We ran DFT-r2SCAN on orthorhombic silver cadmium phosphide Ag₄CdP₁₂ (Pbcn) and found that its calculated bandgap energy is 0.7 eV.
When tetragonal silver phosphide AgP₃ (I4̄2d) is calculated with DFT-r2SCAN, the calculated bandgap energy is 0.8 eV.
As measured, LiVO3 (C2/c) has a band gap of 3.1 eV (powder, 295 K, diffuse reflectance). When LiVO3 (C2/c) is calculated with DFT-HSE06, the calculated bandgap energy is 4.6 eV.
When BHF2 (Cmcm) is calculated with HSE06+D3, the calculated bandgap energy is 8.9 eV.